DFT results

Ag2Au3K (Cmmm) by LDA -> volume 20.1 A^3/atom
Ba4Pt2Se (R-3m) by r²SCAN+rVV10 -> volume 38.5 A^3/atom
Ca5O8Sc2 (C2/m) by r²SCAN -> volume 13.7 A^3/atom
N7Si4Ta (F-43m) by r²SCAN -> volume 11.3 A^3/atom
K3Mo2O8 (C2/c) by r²SCAN+U -> volume 17.8 A^3/atom
Rh3Si (Pnma), NM calculation by r²SCAN -> volume 13.3 A^3/atom
GaNa2ScSe4 (P2/m) by HSE06 -> volume 23.8 A^3/atom
As2Ge5Pt (P-1) by r²SCAN+rVV10 -> volume 20.1 A^3/atom
Pt3Tc (R-3m) by r²SCAN -> volume 15.0 A^3/atom
Hf5P10U4 (C2/m) by r²SCAN -> volume 20.7 A^3/atom
AsCuSe (Pbcn) by r²SCAN+rVV10 -> volume 21.1 A^3/atom [experimental value: volume 21.29 Å³/atom (diffraction)]
Lu3O24SiTaV7 (P1) by HSE06 -> volume 11.7 A^3/atom
Y4Bi3S (R-3m) by r²SCAN+rVV10 -> volume 28.4 A^3/atom
ScPdSn (P-62c) by r²SCAN -> volume 19.4 A^3/atom
Zr2WO4(PO4)2 (Pbcn) by r²SCAN -> volume 15.8 A^3/atom
RaHfTe3 (Pnma) by r²SCAN+rVV10 -> volume 34.6 A^3/atom
GeLiN4VZn (I-4) by r²SCAN+rVV10 -> volume 11.0 A^3/atom
BaCu2O4 (P2/m) by r²SCAN -> volume 15.7 A^3/atom
AuHgPd4Y (Cmmm) by r²SCAN -> volume 17.5 A^3/atom
O8P2PbZn2 (P2_1/c) by r²SCAN -> volume 14.0 A^3/atom
Cs7SbTe2 (Immm) by r²SCAN+rVV10 -> volume 53.4 A^3/atom
C5GaSbTi6 (P-6m2) by r²SCAN -> volume 12.6 A^3/atom
Sr2CrWO6 (I4/mmm) by r²SCAN+U -> volume 12.2 A^3/atom
ZnNiGeO4 (Imma) by r²SCAN+U -> volume 10.2 A^3/atom
NiRu3Sb8 (P2/m) by r²SCAN -> volume 21.4 A^3/atom
BaLa2Rh (R3m) by r²SCAN -> volume 40.1 A^3/atom
Ag7F32GdO8TiV7 (P1) by r²SCAN -> volume 12.9 A^3/atom
B3BiHf2 (P-3m1) by r²SCAN -> volume 14.4 A^3/atom
Cu2HgSnTe3S (Cm) by r²SCAN+rVV10 -> volume 27.4 A^3/atom
Co2Ge2TiW (I-42d) by r²SCAN -> volume 14.5 A^3/atom
As4GeNa2Sn3 (R3m) by r²SCAN+rVV10 -> volume 24.5 A^3/atom
CrO4Ta (I4_1md) by r²SCAN+U -> volume 10.9 A^3/atom